Computed values

Q: What does DFT-r2SCAN give for trinickel boride [Pnma, orthorhombic] (+2.4% uniaxial strain along [010])?
A: The density of states within about 0.4 eV of the Fermi level is 0.830 states/eV per atom, the energy relative to the unstrained cell is 3.383 meV/atom and the uniaxial stress, positive in tension is 4.822 GPa.

Task: estimate the DFT-PBEsol result for Hf1 O6 Si1 Zr1 [P3m1, trigonal].
Answer: mean electron mass 1.37 m_e

Task: estimate the EAM (force field) result for Cr3Si-type Mo₃Pt.
Answer: volume 16.0 Å³/atom
In the lab, it shows a volume of 15.50 Å³/atom (diffraction).

Task: estimate the DFT-PBEsol result for tantalum pentoxide [Pmmn, orthorhombic] (+1.5% biaxial strain in the (100) plane).
Answer: longest distance from Ta to its first shell of neighbours 2.228 Å and strain normal to the (100) plane -1.169 %

Q: What does revPBE+D3(BJ) give for barium disulfide [C2/c, monoclinic]?
A: The computed smallest direct gap is 1.620 eV.

Task: estimate the SevenNet-0 (machine-learned potential) result for ordered BaAgP₀.₅Sb₀.₅ [P6̄m2, hexagonal].
Answer: energy of formation -0.78 eV/atom

Task: estimate the PET-OMat-S (machine-learned potential) result for In1 N6 Sc2 Y3 [P2/m, monoclinic].
Answer: lowest optical phonon at the zone centre (negative if imaginary) 56.80 cm⁻¹

Q: What does RPBE give for Ag1 Cu2 Ge1 [Pm, monoclinic] (-1.5% uniaxial strain along [010])?
A: The density of states within about 0.2 eV of the Fermi level is 0.265 states/eV per atom.

Q: What does DFT-r2SCAN give for Mg1 O4 Y2 [I4/mmm, tetragonal] (at 2 GPa)?
A: The computed smallest direct gap is 3.649 eV.

Q: What does DFT-r2SCAN give for C3 Ta4 [R3m, rhombohedral]?
A: The density of states within about 0.2 eV of the Fermi level is 0.203 states/eV per atom.

Q: What does DFT-r2SCAN give for beta-tridymite silica (+1.2% uniaxial strain along [11-20])?
A: The volume is 17.0 Å³/atom.
In the lab, unstrained SiO2 (P63/mmc) shows a volume of 15.23 Å³/atom (diffraction).

Q: What does DFT (LDA) give for La1 Pt5 [P6/mmm, hexagonal] (+1.6% uniaxial strain along [1-100]) (remark: doubtful)?
A: The density of states within about 0.2 eV of the Fermi level is 0.742 states/eV per atom.